Q: What does DFT-r2SCAN give for the orthorhombic LiCaBi (100) surface (Pnma) (slab thickness = 15.4 Å)?
A: The electron affinity χ is 2.70 eV.

Q: What does r²SCAN+SOC give for a Si_Ga center in orthorhombic Ba2Pt5Ga4 (Fmmm) (substituted fraction x = 1/12)?
A: The average DOS within approximately ±0.4 eV of the Fermi level is 0.381 states/eV per atom.

Q: What does mBEEF give for MgHfPt2SbAs (Fdd2) (remark: doubtful: it includes the strain energy of another functional's geometry)?
A: The formation energy referenced to the I-42d phases of MgHfPt2Sb2 and MgHfPt2As2 is 16.87 meV/atom.

Task: estimate the vdW-DF-cx result for a neutral V_Ta center in rhombohedral Ti2TaRu4Al (R3m) (simulation box of 32 atoms).
Answer: average DOS within approximately ±0.4 eV of the Fermi level 0.515 states/eV per atom

Q: What does OFR2 give for tetragonal MoIr2Rh4Ga (P4/mmm)?
A: The average volume per atom is 13.9 Å³/atom.

Q: What does DFT (LDA) give for the tetragonal WIr8 (001) surface (I4/mmm) (slab thickness = 5.8 Å) (remark: doubtful: it includes the strain energy of another functional's geometry)?
A: The specific surface energy is 4.17 J/m².

Task: estimate the r²SCAN+rVV10 result for rhombohedral MgNi3F8 (R-3m).
Answer: computed electronic band gap 3.03 eV

Q: What does r²SCAN+rVV10 give for the rhombohedral Pd3Te2 (0001) surface (R32) (slab thickness = 7.9 Å)?
A: The specific surface energy is 1.29 J/m².

Q: What does AM05 give for a Sr_La center in orthorhombic BaLaCuSe3 (Pnma) (substituted fraction x = 1/8) (remark: doubtful: it includes the strain energy of another functional's geometry)?
A: The energy of substitution is 1.29 eV.

Q: What does PET-MAD-S 1.6+D3(BJ) (machine-learned potential) give for a neutral V_Se center (site 2 of 8) in monoclinic ordered Cd0.875Zn0.125Se (Cm) (32 atoms per supercell, pure elements as reference)?
A: The energy of formation is 2.90 eV.

Q: What does HSE12 give for TiCrIrZn (F-43m)?
A: The average DOS within approximately ±0.2 eV of the Fermi level is 0.026 states/eV per atom, the near-E_F spin polarization is 100 % and the largest on-site spin moment is 3.469 Bohr magnetons.

Task: estimate the DFT-HSE06 result for the tetragonal TiPtAuCu (100) surface (I-4m2) (slab thickness = 11.7 Å).
Answer: workfunction 4.81 eV

Q: What does B1WC give for rhombohedral ordered Ge0.8125Si0.1875 (R3m)?
A: The computed maximum gap around the Fermi energy is 1.055 eV and the computed E_LUMO − E_HOMO is 1.055 eV.

Task: estimate the HISS result for the orthorhombic BeHg2Te3 (100) surface (Cmc2_1) (slab thickness = 6.5 Å) (remark: doubtful: it includes the strain energy of another functional's geometry).
Answer: specific surface energy 0.18 J/m²

Q: What does DFT-PBEsol give for the trigonal La2LuScO6 (11-20) surface (P3m1) (slab thickness = 3.7 Å)?
A: The ionisation energy is 3.95 eV.

Q: What does r²SCAN+rVV10 give for orthorhombic BaNb2O6 (Pbam)?
A: The computed maximum gap around the Fermi energy is 3.096 eV and the computed E_LUMO − E_HOMO is 3.096 eV.
Experimentally, BaNb2O6 (C2221) has a band gap of 3.84 eV (powder, diffuse reflectance).

Task: estimate the r²SCAN+D3(BJ) result for Te substituting for S (site 6 of 7) in Nb2W2S7Se (P1) (1 in 28).
Answer: average DOS within approximately ±0.4 eV of the Fermi level 0.454 states/eV per atom

Task: estimate the DFT-PBEsol result for the (11-20) surface of InAl2P2Sb (P3m1) (4.1 Å film).
Answer: specific surface energy 0.47 J/m²

Task: estimate the DFT-HSE06 result for a neutral V_B center in hexagonal ScAl2B6 (P6/mmm) (54 atoms per supercell, pure elements as reference) (remark: doubtful: it includes the strain energy of another functional's geometry).
Answer: energy of formation 2.72 eV

Task: estimate the DFT-HSE06 result for chalcopyrite ZnSnN2.
Answer: average volume per atom 13.5 Å³/atom

Task: estimate the DFT-PBEsol result for tetragonal TiCuSb (I4/mmm).
Answer: average volume per atom 16.8 Å³/atom

Task: estimate the DFT-PBEsol result for the trigonal RbIrPoO6 (11-20) surface (P312) (slab thickness = 5.5 Å) (remark: doubtful).
Answer: workfunction 5.57 eV

Task: estimate the DFT-HSE06 result for a neutral V_Nb center in cubic Sr3Nb4O12 (Im-3) (simulation box of 38 atoms).
Answer: average DOS within approximately ±0.4 eV of the Fermi level 0.178 states/eV per atom

Q: What does DFT-HSE06 give for a Cu_Mg center in orthorhombic MgB4 (Pnma) (substituted fraction x = 1/8) (remark: doubtful: it includes the strain energy of another functional's geometry)?
A: The energy of substitution is 1.87 eV.